Simulation summary

| Compound | Space group | System | Method | Result | experiment |
|---|---|---|---|---|---|
| AlGaCu2O4 | C2/m | - | PBE | unit cell dimension a 11.61 angstrom; lattice parameter b 2.945 angstrom; c lattice constant 5.119 angstrom; ρ 5.523 g/cm³; average nearest-neighbor distance 1.897 angstrom; cell angle beta (conventional cell) 98.44 degrees | - |
| Ca2OF2 | Cmmm | at 1.5 GPa | r²SCAN | unit cell dimension a 3.562 angstrom; lattice parameter b 13.05 angstrom; c lattice constant 3.010 angstrom; ρ 3.184 g/cm³; average nearest-neighbor distance 2.295 angstrom; minimum distance from Ca to its nearest neighbors 2.200 angstrom | - |
| Ag3AsO3 | R3c | -1% biaxial strain in the (0001) plane | PBEsol | unit cell dimension a 7.924 angstrom; c lattice constant 10.53 angstrom; ρ 7.771 g/cm³; average nearest-neighbor distance 1.977 angstrom; minimum distance from Ag to its nearest neighbors 2.238 angstrom; d_max from Ag to its first coordination shell 2.489 angstrom | - |
| PbBeSSe | P3m1 | - | rev-vdW-DF2 | unit cell dimension a 3.784 angstrom; c lattice constant 7.827 angstrom; ρ 5.599 g/cm³; average nearest-neighbor distance 2.338 angstrom | - |
| W2HfN3 | P2/m | at 2.5 GPa | PBE | unit cell dimension a 5.267 angstrom; lattice parameter b 3.072 angstrom; c lattice constant 7.903 angstrom; ρ 15.28 g/cm³; average nearest-neighbor distance 2.158 angstrom; minimum distance from Hf to its nearest neighbors 2.210 angstrom | - |
| Co2PtPdO4 | C2/m | +1% biaxial strain in the (010) plane | LDA | unit cell dimension a 11.93 angstrom; lattice parameter b 2.760 angstrom; c lattice constant 4.862 angstrom; ρ 10.12 g/cm³; average nearest-neighbor distance 1.900 angstrom; minimum distance from Co to its nearest neighbors 1.866 angstrom | - |
| Sn2SSe3 | P-3m1 | -1% biaxial strain in the (0001) plane | r2SCAN+D3(BJ) | unit cell dimension a 3.747 angstrom; c lattice constant 24.80 angstrom; ρ 5.578 g/cm³; average nearest-neighbor distance 2.659 angstrom; minimum distance from S to its nearest neighbors 2.598 angstrom; d_max from S to its first coordination shell 2.598 angstrom | - |
| NbCrS2Se2 | P2/m | - | rev-vdW-DF2 | unit cell dimension a 5.791 angstrom; lattice parameter b 3.399 angstrom; c lattice constant 5.958 angstrom; ρ 5.198 g/cm³; average nearest-neighbor distance 2.430 angstrom; cell angle beta (conventional cell) 91.05 degrees | - |
| SrNa4CS | P-6m2 | - | PBEsol | unit cell dimension a 4.708 angstrom; c lattice constant 8.492 angstrom; ρ 2.278 g/cm³; average nearest-neighbor distance 2.705 angstrom | - |
| pyrochlore Mn2Y2O7 | - | - | PBE+U | unit cell dimension a 10.02 angstrom | a = 9.901 Å (powder) |
| monoclinic In2Ge2O7 | - | -1.6% uniaxial strain along [100] | PBE | unit cell dimension a 6.648 angstrom; lattice parameter b 9.016 angstrom; c lattice constant 5.023 angstrom; ρ 5.496 g/cm³; average nearest-neighbor distance 1.837 angstrom; minimum distance from In to its nearest neighbors 2.143 angstrom | In2Ge2O7 (C2/m): a = 6.647, b = 8.773, c = 4.918 Å (300 K, X-ray diffraction, on the paper's own axes) |
| D022 NbAl3 | I4/mmm | - | PBEsol | unit cell dimension a 3.826 angstrom; c lattice constant 8.573 angstrom; ρ 4.601 g/cm³; average nearest-neighbor distance 2.705 angstrom | a = 3.832, c = 8.597 Å (D0_22, polycrystal, about 0.9 at.% Ni dissolved, X-ray diffraction); NbAl3 (DO22, I4/mmm): density 4.5 g/cm³ (approximate) |
| ZnHgSe2 | P3m1 | +1% biaxial strain in the (0001) plane | r²SCAN | unit cell dimension a 4.211 angstrom; c lattice constant 27.50 angstrom; ρ 6.669 g/cm³; average nearest-neighbor distance 2.529 angstrom; minimum distance from Zn to its nearest neighbors 2.437 angstrom; d_max from Zn to its first coordination shell 2.539 angstrom | - |
| Sb4SeTe5 | R-3m | -0.75% biaxial strain in the (001) plane | PBE+D3(BJ) | unit cell dimension a 4.201 angstrom; c lattice constant 59.55 angstrom; ρ 6.592 g/cm³; average nearest-neighbor distance 3.004 angstrom; minimum distance from Te to its nearest neighbors 2.988 angstrom; d_max from Te to its first coordination shell 3.139 angstrom | - |
| W | - | - | PBEsol | unit cell dimension a 3.156 angstrom; ρ 19.42 g/cm³; average nearest-neighbor distance 2.733 angstrom | a = 3.165 Å (bcc, 298 K), density 19.3 g/cm³ (cubic) |
| GeSi2O6 | C222 | - | PBEsol | unit cell dimension a 5.143 angstrom; lattice parameter b 9.044 angstrom; c lattice constant 5.667 angstrom; ρ 2.833 g/cm³; average nearest-neighbor distance 1.630 angstrom | - |
| GeSi7C7Sn | P3m1 | +0.5% uniaxial strain along [0001] | PBEsol | unit cell dimension a 3.183 angstrom; c lattice constant 21.88 angstrom; ρ 4.082 g/cm³; average nearest-neighbor distance 1.934 angstrom; minimum distance from C to its nearest neighbors 1.842 angstrom; d_max from C to its first coordination shell 2.062 angstrom | - |
| BaTe2 | I4/mcm | - | PBEsol | unit cell dimension a 7.066 angstrom; c lattice constant 8.945 angstrom; ρ 5.837 g/cm³; average nearest-neighbor distance 3.046 angstrom; minimum distance from Te to its nearest neighbors 2.806 angstrom; d_max from Te to its first coordination shell 2.806 angstrom | a = 7.181, c = 8.898 Å (single crystal, single-crystal X-ray diffraction) |
| AlInTi4N2 | P-6m2 | - | PBE | unit cell dimension a 3.043 angstrom; c lattice constant 13.86 angstrom; ρ 5.397 g/cm³; average nearest-neighbor distance 2.298 angstrom | - |
| Co2PtPd2Ni3 | Pmm2 | - | PBEsol | unit cell dimension a 3.596 angstrom; lattice parameter b 3.686 angstrom; c lattice constant 7.346 angstrom; ρ 11.97 g/cm³; average nearest-neighbor distance 2.532 angstrom; minimum distance from Ni to its nearest neighbors 2.515 angstrom | - |
| Al2GaInN4 | Pm | - | r²SCAN | unit cell dimension a 5.259 angstrom; lattice parameter b 3.220 angstrom; c lattice constant 5.615 angstrom; ρ 5.144 g/cm³; average nearest-neighbor distance 1.924 angstrom; cell angle beta (conventional cell) 90.13 degrees | - |
| rubidium-intercalated graphite (RbC8) | - | +1.2% uniaxial strain along [010] | r²SCAN | unit cell dimension a 4.947 angstrom; lattice parameter b 8.687 angstrom; c lattice constant 22.54 angstrom; ρ 2.490 g/cm³; average nearest-neighbor distance 1.623 angstrom; minimum distance from Rb to its nearest neighbors 3.161 angstrom | RbC8 (Fddd): a = 4.926, b = 8.532, c = 22.471 Å (X-ray diffraction, on the paper's own axes) |
| LiSb3O8 | P21/c | at 3 GPa | PBEsol | unit cell dimension a 5.612 angstrom; lattice parameter b 4.688 angstrom; c lattice constant 10.30 angstrom; ρ 6.172 g/cm³; average nearest-neighbor distance 1.977 angstrom | LiSb3O8 (P21/c): a = 5.602 Å (powder, X-ray diffraction, on the paper's own axes) |
| TiPbO3 | Amm2 | -2% biaxial strain in the (100) plane | PBE | unit cell dimension a 3.968 angstrom; lattice parameter b 5.585 angstrom; c lattice constant 5.749 angstrom; ρ 7.902 g/cm³; average nearest-neighbor distance 1.993 angstrom; minimum distance from Pb to its nearest neighbors 2.446 angstrom | unstrained TiPbO3 (P4mm): density 7.9 g/cm³ (single crystal) |